[HSE] Pb2InNbO6 (lead indium niobate) (Amm2): theoretical smallest direct gap = 3.974 eV
[PBE0@PBE] SnO2 (tin dioxide) (Cc): theoretical smallest direct gap = 4.577 eV [experiment: SnO2 (tetragonal, P42/mnm): band gap = 3.6 eV]
[WC] Tl6VNbO8 (Amm2): theoretical smallest direct gap = 2.147 eV
[r²SCAN] ScNbO4 (scandium niobate) (Cmc2_1): theoretical smallest direct gap = 3.301 eV [experiment: ScNbO4 (P2/c): optical gap = 4.8 eV (from a fit with excitons, not a Tauc plot, at room temperature, by diffuse reflectance, on a powder)]